## CdTe, -2% strain applied along the [111] axis
revPBE+D3(BJ) results
effective mass of electrons: 0.07 m₀
experiment: unstrained CdTe (F-43m): electron mass = 0.11 m_e (298 K)

## Si
LDA results
calculated Eg^dir: 2.538 eV
experiment: smallest direct gap = 3.4 eV (diamond, approximate)

## TaNbN (space group P3m1)
PET-OMat-S (machine-learned potential) results
cell volume per atom: 13.7 Å^3/atom

## C15 TaV2 (space group #227)
r2SCAN results
remark: doubtful
resistivity ρ at 300 K: 115.1 μΩ cm

## WMoC2 (space group #187)
r2SCAN results
basal-plane resistivity scaling figure of merit (ρ0λ): 19.66 10⁻¹⁶ Ω m²
out-of-plane (c-axis) ρλ product: 25.42 10⁻¹⁶ Ω m²

## rock-salt LaSb
PBEsol results
remark: doubtful
near-Fermi-level density of states (DOS, window half-width ≈ 0.2 eV): 0.149 states/eV per atom

## NaNbS2 (space group #194), -1.5% strain applied along the [0001] axis
optB88-vdW results
effective mass of electrons: 0.59 m₀

## SbI (space group #194)
PBE results
cell volume per atom: 31.8 Å^3/atom

## RhNiAl2 (space group #123)
LDA results
ΔEf: -0.88 eV/atom

## Ti2RuMo (space group P4/mmm)
PBEsol results
near-Fermi-level density of states (DOS, window half-width ≈ 0.2 eV): 0.782 states/eV per atom
average Fermi velocity: 4.882 10⁵ m/s
arithmetic mean of the Voigt and Reuss shear moduli: 82.17 GPa
polycrystalline Young's modulus (Hill): 217.9 GPa
single-crystal elastic constant C11: 341.5 GPa
single-crystal elastic constant C12: 157.6 GPa

## AlBN2 (space group #8), biaxial ε∥ = -1%, (001) plane
rev-vdW-DF2 results
calculated Eg^dir: 3.478 eV

## AgCuAl (space group #216), fixed RuCuAl cell
PBEsol results
near-Fermi-level density of states (DOS, window half-width ≈ 0.2 eV): 0.354 states/eV per atom
average Fermi velocity: 12.07 10⁵ m/s

## NbW (space group Pm-3m)
PBEsol results
cell volume per atom: 16.4 Å^3/atom

## Nb2C (space group #164)
r2SCAN results
resistivity ρ at 300 K: 23.0 μΩ cm
experiment: Nb2C (hcp, P63/mmc): resistivity = 65 μΩ cm (298 K)

## LiC (space group #71), P = 4 GPa
r2SCAN results
cell volume per atom: 10.7 Å^3/atom
experiment: LiC (Immm) at ambient pressure: volume = 11.99 Å³/atom (diffraction)

## TiN, fixed HfN cell
LDA results
single-crystal elastic constant C44: 140.8 GPa
ν (Hill average): 0.139
longitudinal sound speed in the polycrystalline material: 7.614 km s⁻¹
aggregate shear-wave velocity VS: 4.929 km s⁻¹
Debye temperature from elastic constants: 721.2 K
experiment: unstrained TiN (B1, Fm-3m): Debye temperature = 636 K (calorimetric, computed per mole of metal atoms, not per mole of all atoms, low-temperature specific heat); unstrained TiN (Fm-3m): Poisson's ratio = 0.22, longitudinal speed of sound = 9.4 km/s (Brillouin scattering), transverse speed of sound = 5.72 km/s (Brillouin scattering); unstrained TiN (cubic, Fm-3m): C44 = 163 GPa